First-principles data

* Ca3Ir2Au (No. 123): MACE-MPA-0 (machine-learned potential) (remark: without LO-TO splitting) maximum zone-center phonon frequency (no LO-TO splitting) 195 cm^-1
* Ca2ZrMnO6 (Fm-3m), on the lattice of Sr2ZrMnO6: DFT (r2SCAN) (remark: without LO-TO splitting) maximum zone-center phonon frequency (no LO-TO splitting) 835 cm^-1
* Y3Sb2Te (No. 164): DFT (PBEsol) (remark: without LO-TO splitting) maximum zone-center phonon frequency (no LO-TO splitting) 181 cm^-1
* KLuO2 (No. 194): DFT (r2SCAN) (remark: without LO-TO splitting) maximum zone-center phonon frequency (no LO-TO splitting) 511 cm^-1
* Li2TiN2 (No. 164): DFT (r2SCAN) (remark: without LO-TO splitting) maximum zone-center phonon frequency (no LO-TO splitting) 699 cm^-1
* ScZrZn2 (No. 123): hybrid DFT (HSE06) (remark: without LO-TO splitting) maximum zone-center phonon frequency (no LO-TO splitting) 213 cm^-1
* SiP (R-3m): optPBE-vdW (remark: without LO-TO splitting) maximum zone-center phonon frequency (no LO-TO splitting) 538 cm^-1; vs measured: SiP (Cmc21): highest zone-centre phonon 554 cm⁻¹ (polarised Raman)
* Pb3Sn3S2Se4 (P-3m1): DFT (PBEsol) (remark: without LO-TO splitting) maximum zone-center phonon frequency (no LO-TO splitting) 225 cm^-1
* CuAl3P2Se2 (No. 115): r²SCAN+D3(BJ)-ATM (remark: without LO-TO splitting) maximum zone-center phonon frequency (no LO-TO splitting) 459 cm^-1
* Sr2PdAg (No. 123): HISS (remark: without LO-TO splitting) maximum zone-center phonon frequency (no LO-TO splitting) 138 cm^-1
* Co4PtAl5 (No. 123), +3.38% shear strain between [110] and [001]: hybrid DFT (HSE06) (remark: without LO-TO splitting) maximum zone-center phonon frequency (no LO-TO splitting) 445 cm^-1
* YNb2B6 (No. 191): DFT (PBEsol) (remark: without LO-TO splitting) maximum zone-center phonon frequency (no LO-TO splitting) 847 cm^-1
* Ta2W2Mo (No. 107): EAM (force field) (remark: without LO-TO splitting) maximum zone-center phonon frequency (no LO-TO splitting) 202 cm^-1
* AlBNP (No. 156), -2% uniaxial strain along [1-100]: DFT (PBEsol) (remark: without LO-TO splitting) maximum zone-center phonon frequency (no LO-TO splitting) 860 cm^-1
* V2CGe (No. 166): hybrid DFT (HSE06) (remark: without LO-TO splitting) maximum zone-center phonon frequency (no LO-TO splitting) 736 cm^-1
* Ni3In (No. 221), +2% uniaxial strain along [110]: MACE-MPA-0 (machine-learned potential) (remark: without LO-TO splitting) maximum zone-center phonon frequency (no LO-TO splitting) 229 cm^-1